r2SCAN+rVV10 gives substitutional chromium on the cobalt site in Co3Si (P6_3/mmc, #194) (1 in 18) a spin polarisation near the Fermi level of -53.92 %, a net spin moment of the cell of 24.29 μB and a largest spin moment on one atom of 2.131 μB.

HSE06 hybrid DFT gives potassium lanthanum sulfide (KLaS2) (R-3m, #166) a theoretical widest gap near the Fermi level of 3.525 eV and a theoretical gap between filled and empty levels of 3.525 eV. Experimentally, KLaS2 (R-3m) has a band gap of 3.82 eV (doped, band edge in photoluminescence excitation).